{"compound": "Sr2H3NO6", "space_group": "P-62m, no. 189", "system": "substitutional silicon on the nitrogen site, 16.7% Si", "method": "r2SCAN", "lattice constant a [Å]": 6.606, "lattice constant c [Å]": 3.589, "mean distance from the doped site to its 3 nearest neighbours [Å]": 1.558, "change in volume per atom [%]": 1.230}
{"compound": "ilmenite-type ZnSnO3", "space_group": "R-3, no. 148", "system": "substitutional tellurium on the zinc site, 1 in 8", "method": "HSE06", "lattice constant a [Å]": 5.365, "lattice constant c [Å]": 14.44, "mean distance from the doped site to its 6 nearest neighbours [Å]": 2.164, "change in volume per atom [%]": 5.047}
{"compound": "Y3Ni2AuIn3", "space_group": "P31m, no. 157", "method": "r2SCAN", "lattice constant a [Å]": 7.519, "lattice constant c [Å]": 3.883}
{"compound": "D019 Fe3Ge", "space_group": "P63/mmc", "system": "Ru substituting for Ge, 1 in 6", "method": "r2SCAN", "lattice constant a [Å]": 5.150, "lattice constant c [Å]": 4.301, "mean distance from the doped site to its 12 nearest neighbours [Å]": 2.637, "change in volume per atom [%]": 0.947}
{"compound": "ZrRuCo4", "space_group": "F-43m, no. 216", "method": "r2SCAN", "lattice constant a [Å]": 6.770, "density [g/cm³]": 9.164, "mean distance to the nearest neighbour [Å]": 2.524, "mean distance from Ru to its 16 nearest neighbours [Å]": 2.839}
{"compound": "BaRh2In5", "system": "film, in (010) orientation,, about 8 Å thick (on the ordered crystal's own axes)", "method": "PBEsol", "lattice constant a [Å]": 4.344, "lattice constant b [Å]": 11.08, "mean distance to the nearest neighbour [Å]": 2.742, "height between the outermost atoms [Å]": 6.808}
{"compound": "D022 VPd3", "system": "substitutional indium on the palladium site (site 2 of 2), 1 in 24", "method": "r2SCAN", "lattice constant a [Å]": 3.856, "lattice constant c [Å]": 7.895, "mean distance from the doped site to its 12 nearest neighbours [Å]": 2.794, "change in volume per atom [%]": 1.646}
{"compound": "GaAl5As3Sb3", "space_group": "Pmm2", "method": "r2SCAN", "lattice constant a [Å]": 4.192, "lattice constant b [Å]": 4.193, "lattice constant c [Å]": 17.71}
{"compound": "Al6NAsSb4", "space_group": "C2, no. 5", "system": "substitutional bismuth on the antimony site (site 1 of 4), 1 in 16", "method": "r2SCAN", "lattice constant a [Å]": 5.785, "lattice constant b [Å]": 17.19, "lattice constant c [Å]": 5.804, "mean distance from the doped site to its 4 nearest neighbours [Å]": 2.653, "change in volume per atom [%]": 0.354}
{"compound": "MgO", "space_group": "Fm-3m", "system": "Ga substituting for Mg, 12.5% Ga", "method": "r2SCAN", "lattice constant a [Å]": 4.254, "mean distance from the doped site to its 6 nearest neighbours [Å]": 2.181, "change in volume per atom [%]": 4.293}
{"compound": "Pd2MnTe4", "space_group": "I4_1/amd, no. 141", "system": "substitutional antimony on the tellurium site, 1 in 16", "method": "PBEsol", "lattice constant a [Å]": 7.834, "lattice constant c [Å]": 11.05, "mean distance from the doped site to its 4 nearest neighbours [Å]": 2.650, "change in volume per atom [%]": -0.206}
{"compound": "UCd2O5", "space_group": "C2/c, no. 15", "system": "substitutional nitrogen on the oxygen site (site 2 of 3), 1 in 20", "method": "PBEsol", "lattice constant a [Å]": 11.53, "lattice constant b [Å]": 5.478, "lattice constant c [Å]": 7.903, "mean distance from the doped site to its 3 nearest neighbours [Å]": 2.213, "change in volume per atom [%]": 0.069}
{"compound": "Nb5Bi", "space_group": "C2/m, no. 12", "system": "substitutional antimony on the bismuth site, 1 in 4", "method": "r2SCAN", "lattice constant a [Å]": 4.627, "lattice constant b [Å]": 13.84, "lattice constant c [Å]": 3.540, "mean distance from the doped site to its 14 nearest neighbours [Å]": 3.102, "change in volume per atom [%]": -0.687}
{"compound": "TaIrCoAl", "space_group": "P4mm, no. 99", "system": "substitutional niobium on the tantalum site, 1 in 8", "method": "r2SCAN", "lattice constant a [Å]": 2.852, "lattice constant c [Å]": 6.709, "mean distance from the doped site to its 12 nearest neighbours [Å]": 2.767, "change in volume per atom [%]": 0.024}
{"compound": "Li2UMo2O10", "space_group": "P-1", "lab value": "a = 5.346, b = 5.83, c = 8.265 Å (X-ray diffraction, on the paper's own axes)", "method": "r2SCAN", "lattice constant a [Å]": 5.392, "lattice constant b [Å]": 5.817, "lattice constant c [Å]": 8.242}
{"compound": "SrLaCo2O5", "space_group": "P4/mmm, no. 123", "method": "r2SCAN", "lattice constant a [Å]": 3.916, "lattice constant c [Å]": 7.421, "density [g/cm³]": 6.194, "mean distance to the nearest neighbour [Å]": 2.082, "mean distance from Sr to its 12 nearest neighbours [Å]": 2.854}